Computed values

Formula	Symmetry	Case	Functional	Remark	Result	experimental value
CoCuPd	Imm2	-	hybrid DFT (HSE06)	doubtful: it relaxed to a cell whose proportions differ from the given one's by over 8%	calculated band gap 0.00 eV	-
GaNb$_6$Rh	Pm$\bar{3}$	-	DFT-LDA	-	mean density of states in a window of roughly ±0.2 eV centred on E$_F$ 1.212 states/eV per atom	-
MoSe$_2$TaTe$_2$	P3m1	+0.8% biaxial strain in the (0001) plane	r2SCAN+rVV10	-	lowest optical phonon frequency at Γ (imaginary shown as negative) 19.73 1/cm	-
ScBiO4	P2/c	-	DFT (r2SCAN)	-	avg. NN distance at the Sc site (8 neighbors) 2.402 Å	-
Be$_3$S$_3$TeZn	R3m	-	DFT (PBEsol)	-	elastic constant C$_{13}$ 38.14 GPa; elastic constant C$_{33}$ 157.2 GPa; elastic constant C$_{44}$ 41.68 GPa; Poisson's ratio from the Hill-averaged bulk and shear moduli 0.251; polycrystalline longitudinal elastic wave velocity v$_l$ 6.130 km s⁻¹; transverse sound velocity v$_t$ of the polycrystalline aggregate 3.534 km s⁻¹	-
Hf3TaAs	Pm-3m	-	hybrid DFT (HSE06)	without LO-TO splitting	ω$_{max}$(Γ) 387 1/cm	-
BiGaInN	P3m1	-	hybrid DFT (HSE06)	-	heat of formation 0.21 eV/atom	-
CaMgAsCl	R-3m	at 6 GPa	DFT-LDA	-	lowest optical phonon frequency at Γ (imaginary shown as negative) 93.89 1/cm	-
Be$_2$GaLiSe$_4$	I$\bar{4}$2m	-	MACE-MPA-0+D3(BJ) (machine-learned potential)	-	elastic constant C$_{44}$ 39.69 GPa; Poisson's ratio from the Hill-averaged bulk and shear moduli 0.291; polycrystalline longitudinal elastic wave velocity v$_l$ 4.910 km s⁻¹; transverse sound velocity v$_t$ of the polycrystalline aggregate 2.666 km s⁻¹; elastic Debye temperature θ$_D$ 328.9 K	-
C$_4$Si$_3$W	Amm2	-	HSE12s	-	elastic Debye temperature θ$_D$ 704.0 K	-
SrHOBr	P63mc	on the lattice of SrHOCl	DFT (PBEsol)	-	low-frequency dielectric constant 6.4	-
AlFeIrTa	F$\bar{4}$3m	-	DFT (r2SCAN)	-	cell volume per atom 14.2 Å3/atom	-
SSeSi	C2/m	-4.5% biaxial strain in the (001) plane, other dimensions held	DD-r2SCANH	-	calculated E$_g$ (direct) 4.449 eV	-
AlAs$_4$GaInV	Pm	+0.8% uniaxial strain along [100]	SevenNet-0 (machine-learned potential)	-	energy relative to the unstrained structure 0.311 meV/atom; applied uniaxial stress (σ > 0 for tension) 0.471 GPa	-
CsScS2O8	P-3m1	-	hybrid DFT (HSE06)	-	calculated band gap 6.25 eV	-
Ga$_2$NSc$_6$	Fm$\bar{3}$m	-0.5% biaxial strain in the (001) plane	DFT (PBEsol)	-	bulk resistivity at room temperature 49.5 μΩ-cm	-
Li2ScTlS2Se2	P1	-	hybrid DFT (HSE06)	-	calculated band gap 2.52 eV	-
CoMnSe$_2$	P$\bar{4}$m2	-	LDA (VWN)	doubtful	magnetization M 0.31 μ_B/atom	-
K$_2$O$_8$PbSe$_2$	R$\bar{3}$m	-2.4% biaxial strain in the (11-20) plane	DFT (r2SCAN)	-	lattice constant c 20.64 Å; crystallographic density D$_x$ 4.913 g cm⁻³; mean nearest-neighbor separation 1.860 Å; minimum distance from O to its nearest neighbors 1.635 Å; maximum first-shell O–neighbour separation r$_{max}$ 1.652 Å; strain perpendicular to the (11$\bar{2}$0) plane 2.222 %	unstrained K2O8PbSe2 (R-3m): a = 5.706, c = 21.134 Å (298 K, powder X-ray diffraction)
β-Bi$_2$O$_{11}$Ti$_4$	-	+2% biaxial strain in the (001) plane	r2SCAN+SOC	-	energy relative to the unstrained structure 8.258 meV/atom; mean in-plane normal stress in the tension-positive convention 5.309 GPa	-
As2Se3	C2/m	-	r2SCAN+D3(BJ)	-	lowest optical phonon frequency at Γ (imaginary shown as negative) 45.60 1/cm	-
Ge$_2$P$_6$SiZn$_3$	C2	-	vdW-DF-cx	-	cell volume per atom 19.5 Å3/atom	-
Ca$_2$PSb$_2$	Immm	-	DFT (PBEsol)	-	K$_0$ 52 GPa	-
Bi$_2$CaS$_4$	C2/m	-	SevenNet-0 (machine-learned potential)	-	heat of formation -0.87 eV/atom	-